Formula, Symmetry, Method, Result, experiment
C6H5N3, P21/m, r2SCAN+rVV10, "electron DOS mass mde 8.9 m_0; Nc at 300 K 6.7e+20 cm^-3; gap to the next-higher conduction band 0.00 eV; hole mass 7.7 m_0; m*_DOS,h 9.7 m_0; effective DOS Nv (T = 300 K) 7.5e+20 cm^-3", -
C20H18B2N2O12, No. 2, r2SCAN+rVV10, me* at 15° from [101] 3.6 m_0; me* at 10° from [10−1] 8.3 m_0, -
LaVO2(IO3)4·H2O, No. 4, r²SCAN, electronic band gap at the r2SCAN level without SOC 3.19 eV, -
Mn3Ba2Sb2O2, No. 139, r²SCAN, largest sphere-integrated spin magnetic moment 4.10 μ_B, "ordered moment = 3.56 μB (single crystal, for Mn, 6 K, single-crystal neutron diffraction)"
SiTeS, No. 14, r2SCAN+rVV10, per-atom electron population of the occupied Si(3p) states 2.3; per-atom electron population of the occupied Te(5s) states 1.8; centre of gravity of the occupied Te 5s states with respect to the top of the valence band -10.32 eV; per-atom electron population of the occupied Te(5p) states 4.2; centre of gravity of the occupied Te 5p states with respect to the top of the valence band -1.85 eV; per-atom electron population of the occupied S(3p) states 4.5, -
W4CaSr3Ba8O24, No. 2, r²SCAN, distance between the nearest tungsten and oxygen atoms 1.91 Å; distance between the nearest calcium and oxygen atoms 2.32 Å; distance between the nearest strontium and oxygen atoms 2.41 Å; distance between the nearest barium and oxygen atoms 2.66 Å, -
intermetallic AuZn6Ga, No. 2, r²SCAN, interband contribution to ε2 at 3 eV 14; interband contribution to ε2 at 5 eV 3.3, -
YZr2Ru3, P4/mmm, r²SCAN, interband contribution to ε2 at 0.5 eV 30; interband contribution to ε2 at 0.75 eV 16; interband contribution to ε2 at 1 eV 17; interband contribution to ε2 at 1.25 eV 25; interband contribution to ε2 at 1.5 eV 27; interband contribution to ε2 at 2 eV 19, -